Simulation summary

HSE06 run on VClF in C2/m, no. 12 finished: calculated band gap = 4.35 eV
r²SCAN run on Zr₂Ni₃CuGa₂ in P3m1, no. 156 finished: bulk modulus = 158 GPa
r²SCAN run on VWNiIr in Pmmm, no. 47 finished: permittivity at 633 nm (ε1) = 0.94, permittivity at 633 nm (ε2) = 39
r²SCAN run on LiMnNpS4 in C2/c finished: magnetisation = 0.53 T
r²SCAN run on BaIr₂Sn₂ in P4/nmm, no. 129 finished: electrons per atom (filled shells, Sn 5p) = 2.8, band centre from the Fermi level (filled shells, Sn 5p) = -3.39 eV
r²SCAN run on Ba2BiO4 in P1 finished: gap slope with pressure = -20.1 meV/GPa, calculated gap slope with log volume = 1.80 eV, calculated least direct gap slope with log volume = -0.06 eV, hydrostatic bulk modulus = 89.3 GPa
HSE06 run on VTe₄ in P4/nbm, no. 125 finished: calculated band gap = 0.00 eV
r2SCAN+rVV10 run on hungchaoite (MgB₄O₅(OH)₄·7H₂O) finished: volume = 8.2 Å³/atom; vs lab value: volume 8.56 Å³/atom (diffraction)
r²SCAN run on Zr6Sn2C in Fm-3m finished: interband ε2 (0.5 eV) = 102, interband ε2 (0.75 eV) = 57, interband ε2 (1 eV) = 24, interband ε2 (1.25 eV) = 30, interband ε2 (1.5 eV) = 18, interband ε2 (2 eV) = 19
r²SCAN run on CaCo₂GeP in I4mm, no. 107 (remark: metallic, and in good metals electrons carry most of the heat) finished: electronic thermal conductivity by Wiedemann Franz at 300 K = 37 W/(m K), bulk over shear modulus = 1.32, longitudinal sound speed = 5.88 km/s, transverse sound speed = 3.61 km/s, mean sound speed = 3.98 km/s, Debye temperature = 481 K, minimum lattice thermal conductivity = 1.2 W/(m K)
r²SCAN run on Ti₄GaGeN₂ in P6̄m2, no. 187 finished: volume = 12.8 Å³/atom
r2SCAN with spin–orbit coupling run on K₂Ca₂PoO₆ in C2/m, no. 12 finished: r2SCAN gap with the coupling = 2.16 eV